Calculated properties

We ran r2SCAN on silver nickelate (space group No. 12) and found that its density of states within about 0.4 eV of the Fermi level is 0.655 states/eV per atom and its highest zone-centre vibration of the computed cell is 551.4 cm⁻¹. When SiGe (space group No. 69) (-1% biaxial strain in the (001) plane) is calculated with PET-OMAD-S (machine-learned potential), the energy relative to the unstrained cell is 1.922 meV/atom and the mean in-plane stress, positive in tension is -1.383 GPa. When Sr3Ca2Bi2O2 (space group No. 115) is calculated with HSE12s, the lowest optical phonon at the zone centre (negative if imaginary) is -41.25 cm⁻¹. When Sc2GeSe (space group No. 166) is calculated with vdW-DF3-opt1, the formation energy is -1.34 eV/atom. We ran r2SCAN+D3(BJ) on indium monotelluride (space group No. 166) (-0.8% biaxial strain in the (0001) plane) and found that its volume is 35.7 Å³/atom. When unstrained InTe (Fm-3m) is measured, the volume is 29.22 Å³/atom (diffraction). When Gd3TiO (space group No. 115) is calculated with PBEsol (remark: doubtful), the volume is 21.4 Å³/atom. When ZnTaNO2 (space group No. 140) is calculated with MACE-MPA-0+D3(BJ) (machine-learned potential), the formation energy is -1.50 eV/atom. We ran MACE-MPA-0 (machine-learned potential) on Nb2VMo (space group No. 225) and found that its formation energy is -0.04 eV/atom. We ran r2SCAN+D3(BJ)-ATM on CuGeBiTe (space group No. 160) and found that its density of states within about 0.2 eV of the Fermi level is 0.154 states/eV per atom and its mean Fermi velocity is 5.391 10⁵ m/s. When Cd2Mg5O7 (space group No. 160) is calculated with r2SCAN, the bulk modulus is 116 GPa. When LaHgSbO (space group No. 129) is calculated with r2SCAN, the density is 8.518 g/cm³, the mean distance to the nearest neighbour is 2.687 Å, the lattice constant a is 4.363 Å, the lattice constant c is 9.773 Å and the mean distance from the Sb site to its 4 nearest neighbours is 2.931 Å. When fluorine (space group No. 12) is calculated with r2SCAN+D3(BJ) (remark: doubtful), the calculated smallest direct gap is 3.540 eV. We ran GW (G₀W₀@PBEsol) on AgAlO2 (space group Pna21) (+4.5% uniaxial strain along [001]) and found that its calculated smallest direct gap is 2.356 eV. We ran r2SCAN on W2AlSi3 (space group P4mm) and found that its phonon-limited resistivity at 300 K is 24.1 μΩ cm. We ran SevenNet-0 (machine-learned potential) on NaSrHgBi (space group No. 216) and found that its formation energy is -0.57 eV/atom. When CuAg2Al3S6 (space group No. 5) is calculated with r2SCAN, the volume is 20.2 Å³/atom. We ran AM05 on SnSi2Ge3 (space group No. 156) (-1.5% biaxial strain in the (0001) plane, other dimensions held) and found that its density of states within about 0.2 eV of the Fermi level is 0.108 states/eV per atom, its energy relative to the unstrained cell is 5.702 meV/atom and its mean in-plane stress, positive in tension is -2.585 GPa. When In4AlN2Sb3 (space group No. 160) is calculated with MS1, the volume is 25.3 Å³/atom. When MgCuAl4 (space group No. 12) is calculated with HSE06, the bulk modulus is 76 GPa. When aluminium niobate (space group No. 119) (started as I-4m2) is calculated with r2SCAN, the formation energy is -3.00 eV/atom. We ran PET-MAD-S 1.6 (machine-learned potential) on HgZn7Te8 (space group No. 156) and found that its bulk modulus is 46 GPa. When Hf2ZrNi (space group No. 123) is calculated with r2SCAN, the density is 11.05 g/cm³, the mean distance to the nearest neighbour is 2.845 Å, the lattice constant a is 3.191 Å, the lattice constant c is 7.480 Å and the mean distance from the Ni site to its 8 nearest neighbours is 2.751 Å. We ran HSE06 on Ba5Te3SSe (space group No. 8) and found that its density is 4.909 g/cm³, its mean distance to the nearest neighbour is 3.353 Å, its lattice constant a is 16.08 Å, its lattice constant b is 4.812 Å, its lattice constant c is 11.85 Å and its β of the conventional cell is 119.5 °. We ran r2SCAN on Cu2AuIn2 (space group No. 156) and found that its calculated band gap is 0.00 eV.